{"compound": "orthorhombic W2CoIrNi2Si6", "space_group": "Fmm2", "method": "DFT-r2SCAN", "mean atomic volume [Å³ per atom]": 14.3}
{"compound": "monoclinic MgCdSn2SbAs3", "space_group": "Cm", "method": "DFT-r2SCAN", "mean atomic volume [Å³ per atom]": 29.5}
{"compound": "orthorhombic Al3PSb2", "space_group": "Imm2", "system": "(001)-plane biaxial strain: +3%", "method": "DFT-PBEsol", "mean atomic volume [Å³ per atom]": 26.7}
{"compound": "Ni2As2O7", "space_group": "C2/m", "system": "at 15 GPa", "method": "PET-OMat-S (machine-learned potential)", "mean atomic volume [Å³ per atom]": 10.9, "expt.": "Ni2As2O7 (P1) at ambient pressure: volume = 11.44 Å³/atom (295 K, diffraction)"}